Calculated properties

According to HSE06+D3(BJ), CdAs2O6 in P-31m (+3% biaxial strain in the (0001) plane, other dimensions held) has a calculated band gap of 3.29 eV. At the vdW-DF-cx level, RuCo in R3̄m, no. 166 (remark: not the ground state) shows a calculated band gap of 0.00 eV. At the LDA level, B₂NSb in P6̄m2, no. 187 (on the lattice of B2NAs) shows a calculated minimum direct energy gap of 0.710 eV. At the MACE-MPA-0 (machine-learned potential) level, ordered Mg₀.₆Cd₀.₂Hg₀.₂S₀.₂Se₀.₈ in Pm, no. 6 (+2.4% biaxial strain in the (001) plane) shows a strain energy E_s of 8.026 meV/atom and a mean in-plane stress (negative in compression) of 1.886 GPa. At the PBE level, LiAg₃Rh₂O₆ in C2/m, no. 12 (+1.5% uniaxial strain along [001]) shows a maximum first-shell Rh–neighbour separation r_max of 2.008 Å and an average transverse strain of -0.596 %. According to LDA, Li₂TaOF₅ in P3₁, no. 144 has an effective mass of electrons of 7.17 m₀. At the SevenNet-0 (machine-learned potential) level, Er2CuAl3 in R-3m (-1.6% uniaxial strain along [0001]) shows an average volume per atom of 18.9 Å3/atom. At the PBE level, TaNb₂P₃ in Immm, no. 71 shows a heat of formation of -0.58 eV per atom. Measurements on FePd (P4/mmm) find a = 2.73, c = 3.73 Å (L1_0, small primitive tetragonal cell). According to PBE, L10 FePd in P4/mmm has an a of 2.715 Å, a unit cell dimension c of 3.765 Å, a ρ of 9.706 g cm⁻³ and a mean nearest-neighbour (NN) spacing of 2.689 Å. At the PBEsol level, YScTaNbO₈ in P2, no. 3 shows a hole effective mass (harmonic mean over directions) of 1.923 m₀. When unstrained SiO2 (phase not stated) is measured, the band gap is 9.0 eV (indirect). At the GLLB-SC level, high cristobalite (silicon(IV) oxide) (+3.6% uniaxial strain along [001], other dimensions held) shows a calculated band gap of 9.76 eV. According to PBEsol, thortveitite-type cadmium pyrovanadate (-1.2% biaxial strain in the (001) plane) has a calculated band gap of 2.29 eV. At the MACE-MPA-0 (machine-learned potential) level, LaBiGa2O6 in P-3m1 shows an average volume per atom of 14.2 Å3/atom. Measurements on Te (P3121) find a shear modulus of 16 GPa (trigonal), a Young's modulus of 41 GPa, a C11 of 32.57 GPa (single crystal), a C12 of 9 GPa (single crystal, 293 K, ultrasonic) and a C13 of 25 GPa (single crystal, 295 K, sound velocity). At the PBE level, trigonal tellurium shows a Hill shear modulus of 14.37 GPa, a modulus of elasticity (Hill average) of 34.13 GPa, an elastic constant C11 of 26.08 GPa, an elastic constant C12 of 5.96 GPa and an elastic constant C13 of 15.41 GPa. According to EAM (force field), Cu₂ZrPd in P4/mmm, no. 123 (remark: without LO-TO splitting) has a maximum zone-center phonon frequency (no LO-TO splitting) of 262 cm⁻¹. According to r2SCAN, ordered NaAuTe₀.₅Se₀.₅ in P4mm, no. 99 has a heat of formation of -0.51 eV per atom. According to PBE, La₂WO₆ in R3̄, no. 148 has a lowest optical phonon frequency at Γ (imaginary shown as negative) of 64.86 cm⁻¹, a one-third of the trace of the high-frequency dielectric tensor of 3.876, a n_∞ (orientational average) of 1.969 and a signed birefringence (n_ε − n_ω) of 0.150. According to PBE, ordered In₀.₇₅Al₀.₂₅P₀.₇₅As₀.₂₅ in R3m, no. 160 has an effective mass of electrons of 0.07 m₀. At the WC level, RuCoNi₂Si₈ in P2/m, no. 10 (at 2.5 GPa) shows a density of states within about 0.4 eV of the Fermi energy of 0.276 states/eV per atom. At the PBE level, ScYSi₂O₇ in C2, no. 5 shows a ρ of 3.654 g cm⁻³, a mean nearest-neighbour (NN) spacing of 1.741 Å, an a of 6.750 Å, a unit-cell edge length b of 8.776 Å, a unit cell dimension c of 4.735 Å and a β angle of the conventional unit cell of 101.9 degrees. At the LDA level, Ge₃C in R3m, no. 160 (at 4 GPa) shows an electronic DOS g(E_F) of 0.154 states/eV per atom and an average v_F of 5.814 10⁵ m/s. According to HSE06, K2Li8TaNbO10 in P1 (+1.6% biaxial strain in the (010) plane, other dimensions held) has a calculated band gap of 5.68 eV. At the PBEsol level, Al₃Sn in P6₃/mmc, no. 194 shows an average volume per atom of 19.0 Å3/atom. At the MACE-MPA-0 (machine-learned potential) level, ZrTiMoSi₆ in P2, no. 3 shows an average volume per atom of 14.7 Å3/atom. According to PBEsol, Sr2TiSnO6 in P4/mmm (remark: doubtful: the k-points may have missed a band edge, or a crossing of bands) has a calculated band gap of 2.90 eV. At the PBE level, Ta₂NbCrN₄ in P3m1, no. 156 (-2.25% biaxial strain in the (11-20) plane, other dimensions held) shows a mean nearest-neighbour (NN) spacing of 1.923 Å, a min. Cr–1NN distance of 1.834 Å and a maximum first-shell Cr–neighbour separation r_max of 1.902 Å. According to HSE06, a freestanding sheet of ordered Hf₀.₅Ti₀.₅S₂ (+1% biaxial strain in its plane) has a VBM depth below vacuum of 6.72 eV. When CdS (P63mc) is measured, the formation enthalpy is -34.5 kcal/mol (α, wurtzite, 298 K). According to PBEsol, wurtzite cadmium monosulfide in P6₃mc, no. 186 has a heat of formation of -0.64 eV per atom. At the PET-MAD-S 1.6 (machine-learned potential) level, titanium monosilicide (TiSi) in Cmmm, no. 65 (remark: without LO-TO splitting) shows a maximum zone-center phonon frequency (no LO-TO splitting) of 363 cm⁻¹. At the PBE level, Ag₆ZnSi in Pmm2, no. 25 (+2.25% biaxial strain in the (001) plane) shows a maximum first-shell Zn–neighbour separation r_max of 3.017 Å and a perpendicular strain ε_⊥ along the (001) normal of -2.096 %. According to WC, hexagonal gadolinium sesquioxide in P3̄m1, no. 164 has a highest spin moment of any atom of 6.896 μB. At the BLYP level, ordered Hf₀.₅Zr₀.₅N in P4/mmm, no. 123 (-3% biaxial strain in the (001) plane) shows an average volume per atom of 11.9 Å3/atom.